Calculated properties

Ti4GeSi3 (P21/m, #11), interstitial Si; DFT-r2SCAN; binding energy of one added Si atom: -3.60 eV; volume that one added Si atom takes up: 17.6 Å³; change of the cell's net moment with one Si atom added: 0.00 μB
Er5GeS4 (I4/m, #87); RPBE (remark: −1.21 eV on another face); adsorption energy of OH by RPBE: -1.44 eV
FeZn15Sn16Sb16As16 (P1, #1); r²SCAN+rVV10; density: 5.67 g/cm³; energy above competing phases: 26 meV/atom; cohesive energy: 2.94 eV/atom; states at Fermi level: 0.00 per eV per atom
(001)-oriented monoclinic AlNbO4 surface; DFT-r2SCAN (remark: on (001), C next to Al, H to O); energy of CH4's fragments side by side in the try's functional: 0.96 eV
CaHf15O31 (P1, #1); DFT-r2SCAN; formation energy: -3.71 eV per atom
Tl3LaO6 (Ia-3); DFT-HSE06; calculated least direct gap: 1.33 eV; calculated band gap with spin-orbit coupling: 1.29 eV
(10-12)-oriented Tl3Te2 surface (P-3m1, #164); DFT-r2SCAN; surface energy: 0.12 J/m²
rhombohedral GeTe; a search for surface states (r²SCAN+rVV10) (remark: a learned potential puts a cut that couldn't be used 0.07 J/m² lower; a narrow gap among heavy atoms, without spin-orbit coupling); calculated reach of empty surface states into the gap: 0.09 eV; calculated reach of filled surface states into the gap: 0.00 eV; calculated part of the gap that surface states fill: 0.09 eV
Y2IrGa8 (P4/mmm, #123); DFT-r2SCAN; volume: 18.5 Å³ per atom
Nb10Ge7 (P-31m, #162), reaction: uptake_O2; the RPA on a reaction (on r²SCAN's orbitals, with some energies from r²SCAN) (remark: from its rivals); energy given off on taking up O2 by the RPA: 7.22 eV per molecule
Sr7Mg16TiO24 (Fmm2, #42); DFT-r2SCAN (remark: the magnetic order is undecided); largest atomic moment: 1.39 μB; magnetisation: 0.04 T; lead of parallel spins over the best other order: 0.0 meV per magnetic atom
Zn2ScSbO6 (R3); DFT-HSE06; calculated band gap: 4.52 eV
(11-23)-oriented alpha-Al2O3 surface (R-3c, #167); r²SCAN+rVV10; surface energy: 2.40 J/m²; vs measured: Al2O3 (R-3c): mean surface energy = 1 J/m² (from equilibrium with liquid nickel, sessile drop)
Ta2NbOs (Fm-3m), (110) surface; DFT-r2SCAN; work function: 4.55 eV
tetragonal perovskite BaTiO3, Lu dopant on a Ti site; the study of a defect (r²SCAN, against HSE06's band edges, with one trapped carrier's self-interaction removed); defect's formation energy in mid-gap, under the growth that favours it: 0.06 eV; defect's formation energy in mid-gap on its cheapest site, under the growth that favours it: 0.06 eV
Sc3AgN (I4/mcm, #140); DFT-r2SCAN; magnetic moment: 0.00 μB per atom
Cs5Bi4 (C2/m); r²SCAN+rVV10; volume: 47.4 Å³ per atom
(103)-oriented Mg3Au2Hg surface (P4/mmm, #123); DFT-r2SCAN; surface energy: 0.80 J/m²
α-ScO(OH) (Pnma, #62), (100)-oriented surface; r²SCAN+rVV10; surface energy: 1.00 J/m²
ilmenite KSbO3; DFT-HSE06; volume: 15.4 Å³ per atom; vs measured: volume = 15.11 Å³/atom (diffraction)
Hf2PSe2 (R-3m, #166); DFT-r2SCAN; shear modulus: 25 GPa; Young's modulus: 62 GPa
(101)-oriented Ti2Ge3 surface (Cmce, #64); DFT-r2SCAN; work function: 4.45 eV
Sn3GeO5 (P21, #4), Cu interstitial; the study of a defect (r²SCAN, against HSE06's band edges); defect's formation energy in mid-gap, under the growth that favours it: 1.26 eV; interstitial's formation energy in mid-gap, from its element: 1.26 eV
Mg2AsN3 (Cmc21, #36); the study of doping limits (r²SCAN+rVV10, against HSE06's band edges); n-type doping limit below the conduction-band bottom: 0.53 eV; p-type doping limit above the valence-band top: 0.62 eV